When ZnSiN2 (space group No. 156) (at 9 gigapascals) is calculated with PBE+D2, the volume is 10.1 Å^3/atom. We ran PBE on ThCr2Si2-type PrCo2Si2 (remark: doubtful: the cell may not be fully relaxed) and found that its cell length a is 3.915 Å, its c is 10.04 Å, its crystal density is 6.801 g/cm3, its average nearest-neighbor distance is 2.442 Å, its shortest Si–neighbor distance in the first coordination shell is 2.285 Å and its longest Si bond length in the first coordination shell is 2.285 Å. We ran PBE on Ga7P6As (space group No. 44) (uniaxial [100] strain of +1%) and found that its longest Ga bond length in the first coordination shell is 2.471 Å and its average transverse strain is -0.219 %. We ran PBE on SnSi5C3Ge3 (space group No. 156) and found that its volume is 15.6 Å^3/atom. We ran PBE on wurtzite CdS and found that its C33 is 87.25 GPa and its C44 is 15.22 GPa. In the lab, it shows a C33 of 93.7 GPa (300 K) and a C44 of 15 GPa (wurtzite, 300 K). We ran LDA on L12 Fe3Pt (space group No. 221) and found that its magnetic moment per atom is 1.87 μ_B/atom. As measured, Fe0.75Pt0.25 (alloy, Fm-3m) has a saturation moment per atom of 2.2 μB (magnetization). When Hf3NbN4 (space group No. 15) is calculated with PBE, the density of electronic states g(E) within roughly 0.4 eV on either side of the Fermi level is 0.317 states/eV per atom and the relative energy vs. the C2/m ordering with 42% heteroatomic pairs is 3.969 meV/atom. When ThRu2Ga2 (space group No. 139) is calculated with MS2, the volume is 17.7 Å^3/atom. We ran r2SCAN+SOC on a sheet of TiSn3S7Se and found that its E_vac − E_CBM is 5.97 eV. When FePdOSe (space group No. 6) is calculated with LDA, the density of electronic states g(E) within roughly 0.4 eV on either side of the Fermi level is 0.815 states/eV per atom. When ordered Ta0.5Nb0.5N (space group No. 187) (at 12 gigapascals) is calculated with PBEsol, the volumetric change is -3.130 %. When bromargyrite (AgBr) is calculated with PBEsol, the volume is 22.8 Å^3/atom. Experimentally, it has a volume of 24.04 Å³/atom (diffraction). We ran PBEsol on Rb2HfCl6 (space group No. 225) (in the unit cell of Cs2HfCl6) and found that its shear modulus (VRH average) is 6.31 GPa, its aggregate Young's modulus Y (VRH) is 15.77 GPa, its C11 is 17.14 GPa, its C12 is 7.14 GPa and its C44 is 7.38 GPa. We ran PBE on BaSrNb2O6 (space group P4/mmm) (-0.75% biaxial strain in the (001) plane) (remark: doubtful: it includes the strain energy of another functional's geometry) and found that its total energy per atom referenced to zero strain is 8.914 meV/atom. We ran PBE+D3(BJ) on CaSn2ZnO4 (space group P4mm) (remark: doubtful) and found that its directional harmonic mean hole mass ⟨1/m_h*⟩⁻¹ is 1.047 m₀. We ran PBE on BaNi2PAs (space group P4mm) (spins alternating (001) planes) and found that its magnetic moment per atom is 0.00 μ_B/atom. When ordered In0.75Ga0.25Te0.5Se0.5 (space group No. 156) (ε_biax = -0.5% in the (0001) plane) is calculated with PBE+D3(BJ), the cell length a is 4.093 Å, the c is 17.00 Å, the crystal density is 5.570 g/cm3, the average nearest-neighbor distance is 2.696 Å, the shortest Ga–neighbor distance in the first coordination shell is 2.624 Å and the longest Ga bond length in the first coordination shell is 2.685 Å. When Sr2HfNbO6 (space group P4/mmm) is calculated with SevenNet-0 (machine-learned potential), the volume is 14.0 Å^3/atom. We ran PET-MAD-S 1.6 (machine-learned potential) on La2VMoN4 (space group No. 187) (ε_biax = +2% in the (0001) plane) and found that its total energy per atom referenced to zero strain is 9.353 meV/atom and its average in-plane stress (σ_xx + σ_yy)/2 (tensile > 0) is 5.718 GPa. We ran HSE06 on a sheet of SnSb2Se2Te2 and found that its computed E_g^dir is 0.672 eV. When a sheet of Sb2Te3 is calculated with PBEsol, the cell length a is 4.227 Å, the average nearest-neighbor distance is 3.005 Å and the thickness excluding van der Waals radii is 7.333 Å. We ran PBE+U on RbCuVF5 (space group No. 74) and found that its maximum site-projected spin moment is 1.990 μ_B. When Li2PbGeS4 (space group P-421m) is calculated with LDA, the density of electronic states g(E) within roughly 0.4 eV on either side of the Fermi level is 0.215 states/eV per atom. When In2SbBi (space group R3m) (-0.8% biaxial strain in the (0001) plane) is calculated with PBE+D3(BJ), the volume is 36.6 Å^3/atom.